{"compound": "FeSi-type CoSi", "method": "BLYP", "lattice parameter a [Å]": 4.503, "experiment": "a = 4.443 Å (FeSi type (B20))"}
{"compound": "alpha-PbAlO(BO3)", "method": "revTPSS", "lattice parameter a [Å]": 6.932, "unit cell dimension b [Å]": 5.762, "length of lattice vector c [Å]": 8.126, "experiment": "a = 6.921, b = 5.713, c = 8.021 Å (295 K, powder neutron diffraction, on the paper's own axes)"}
{"compound": "cubic Rb2SnBr6", "method": "DFT (PBEsol)", "lattice parameter a [Å]": 10.641, "experiment": "a = 10.577 Å (single crystal, 101 K, single-crystal X-ray diffraction)"}
{"compound": "Bi6Cu3S10I", "space_group": "Pnma, orthorhombic", "method": "DFT (PBEsol)", "lattice parameter a [Å]": 17.258, "unit cell dimension b [Å]": 3.962, "length of lattice vector c [Å]": 27.086, "experiment": "a = 17.476, b = 4.008, c = 27.391 Å (296 K, diffraction, on the paper's own axes)"}
{"compound": "α-GeSe", "space_group": "Pnma, orthorhombic", "method": "revPBE+D3", "remark": "D3 may have made this false", "lattice parameter a [Å]": 10.958, "unit cell dimension b [Å]": 3.877, "length of lattice vector c [Å]": 4.444, "experiment": "a = 4.44, b = 3.86, c = 10.81 Å (orthorhombic layered, on the paper's own axes)"}
{"compound": "D022 TaPd3", "space_group": "I4/mmm", "method": "revPBE+D3", "lattice parameter a [Å]": 3.862, "length of lattice vector c [Å]": 7.935, "experiment": "a = 3.89 Å (TiAl3 type (DO22))"}
{"compound": "SrCd2Sb2", "space_group": "P-3m1, trigonal", "method": "LAK", "lattice parameter a [Å]": 4.854, "length of lattice vector c [Å]": 8.038, "experiment": "a = 4.709, c = 7.822 Å (diffraction)"}
{"compound": "CuCd(SeO3)2", "space_group": "P2_1/c, monoclinic", "method": "DFT (PBE)", "lattice parameter a [Å]": 7.370, "unit cell dimension b [Å]": 11.878, "length of lattice vector c [Å]": 7.429, "interaxial angle β [deg]": 95.89}